First-principles data

DFT-HSE06 gives monoclinic ordered Mg0.5Zn0.5O in C2/m (at 16 GPa) a computed smallest direct gap of 4.584 eV. In experiments on Mg0.5Zn0.5O (alloy, P63mc), the band gap is 4.5 eV (film).
DFT-r2SCAN gives rhombohedral La4Ti3O12 in R-3 (+0.8% equibiaxial strain in (0001)) a hole mass (harmonic mean over directions) of 1.287 m_e, an energy relative to the unstrained cell of 1.528 meV/atom and a mean in-plane stress, positive in tension of 2.758 GPa.
DFT-PBEsol predicts that orthorhombic Pt3Cu5 in Cmmm has a formation energy of -0.12 eV per atom.
MS-PBEl gives cubic carbon diselenide (CSe2) in Pa-3 (at 1 GPa) an electron effective mass of 1.65 electron masses.
DFT-PBEsol predicts that GaAlAs2 in P-4m2 (+5.4% shear strain between [100] and [001]) (remark: without LO-TO splitting) has a highest zone-center phonon of 384 cm⁻¹.
DFT-HSE06 gives orthorhombic ordered Al0.25Ga0.75N in Pmm2 a computed band gap of 3.54 eV. Experiment gives Al0.25Ga0.75N (alloy) an optical gap of 4.2 eV (film, nanostructure, 10 K, approximate absorption edge, waveguide layer in GaN quantum dot heterostructure, photoluminescence excitation).
PET-OMat-S (machine-learned potential) predicts that hexagonal Y3Co2In4 in P-6 has a formation energy of -0.38 eV per atom.
DFT-r2SCAN predicts that monoclinic Ag2HgSiSe3Te in Cm (+0.75% equibiaxial strain in (010)) has an energy relative to the unstrained cell of 0.666 meV/atom and a mean in-plane stress, positive in tension of 0.545 GPa.